First-principles data

[BEEF-vdW] rhodium silicide (Rh2Si) (Pnma): total magnetic moment per atom = 0.00 μ_B/atom
[BLYP] rock-salt SrSe (Fm-3m) (remark: without LO-TO splitting): highest Γ-point phonon frequency = 117 1/cm; vs experimental value: zone-centre TO phonon = 141 cm⁻¹
[HSEsol] jeppeite (K2Ti6O13): calculated bandgap energy = 4.59 eV; vs experimental value: band gap = 3.5 eV (powder)
[r2SCAN+D4] potassium silver vanadium sulfide (K2AgVS4) (Fddd): lattice parameter a = 5.778 Å, unit-cell edge length b = 12.887 Å, lattice parameter c = 22.054 Å; vs experimental value: a = 5.807, b = 12.939, c = 22.296 Å (diffraction, on the paper's own axes)
[PBE0] YCrO4 (I41/amd): calculated direct band gap = 3.11 eV
[vdW-DF-cx] ytterbium silver germanide (YbAgGe) (P-62m): polycrystalline shear modulus G = 37.2 GPa, Young's modulus of a randomly oriented polycrystal = 96.7 GPa, orientation-averaged Poisson's ratio = 0.298, C11 = 119 GPa, C12 = 50.9 GPa, C13 = 67.5 GPa; vs experimental value: C11 = 61.8 GPa (ZrNiAl type, single crystal, 4.2 K, ultrasonic phase comparison)
[HSE06+D3] Na3Li(SO4)2·6H2O (R3c): bulk modulus B_0 = 36 GPa
[PBE+D3] Na3Si17 (Fd-3m): v_L = 7.80 km s⁻¹, transverse sound velocity = 4.40 km s⁻¹, T_D = 541 K; vs experimental value: Debye temperature = 575 K (type-II clathrate, calorimetric, heat capacity)
[RPBE] Sr2YTaO6 (P21/c): calculated direct band gap = 3.91 eV; vs experimental value: band gap = 4.7 eV (powder, diffuse reflectance)
[GGA-PBE] skutterudite IrSb3: lattice parameter a = 9.396 Å; vs experimental value: a = 9.253 Å
[vdW-DF2] gamma-Ge3N4 (Fd-3m): volume per atom = 11.0 Å³/atom
[PET-OMat (a learned potential that was trained on PBE), at its own relaxed structure and not DFT's] B2 TiCo: volume per atom = 13.3 Å³/atom
[r2SCANh] Cs2 Ge3 Se8 Zn1 (P212121), on the r2SCAN+rVV10 structure: calculated direct band gap = 2.31 eV; vs experimental value: band gap = 2.31 eV (orthorhombic)
[r²SCAN] thallium copper niobium selenide (Tl3CuNb2Se12) (P21/c): formation energy = -0.54 eV per atom
[r²SCAN] EuOs4Sb12 (Im-3): total magnetic moment per atom = 0.34 μ_B/atom; vs experimental value: saturation moment per atom = 0.3529 μB (1.8 K, magnetisation)
[r2SCAN0] potassium molybdenum oxide (K2Mo2O7) (P-1): high-frequency dielectric constant = 2.92
[PBE+D3] Co1 P1 S3 (C2/m): volume per atom = 16.9 Å³/atom
[r2SCAN+rVV10] α-Ca: bulk modulus B_0 = 18 GPa; vs experimental value: bulk modulus = 17.6 GPa
[OFR2] rhombohedral Bi2Se3: C33 = 28.6 GPa, C44 = 16.1 GPa, C66 = 29.0 GPa
[PBE0] lanthanum gold antimonide (LaAuSb2) (P4/nmm): volume per atom = 26.1 Å³/atom; vs experimental value: volume = 25.66 Å³/atom (diffraction)
[revTPSS] AuIn2 (Fm-3m): formation energy = -0.18 eV per atom; vs experimental value: formation enthalpy = -18 kcal/mol (298.15 K)
[r2SCANh] Bi1 O8 Se2 V1 (P21/c): formation energy = -1.41 eV per atom
[BLYP] filled skutterudite CeRu4P12: formation energy = -0.57 eV per atom
[r2SCAN+D4] cubic BaZrO3 (Pm-3m): formation energy = -3.65 eV per atom; vs experimental value: formation enthalpy = -3.689 eV/atom (298 K, Barin's thermochemical tables)